First-principles data

MACE-MPA-0 (machine-learned potential) gives As1 B1 Ga1 Sb1 (R3m) (+2.4% biaxial strain in the (0001) plane) a mean atomic volume of 21.7 Å^3/atom.
DFT-PBE predicts that KTaO3 (Pm-3m) (-1% biaxial strain in the (001) plane) has a mean atomic volume of 12.6 Å^3/atom. Experiment gives unstrained KTaO3 (Pm-3m) a volume of 12.69 Å³/atom (298 K, diffraction).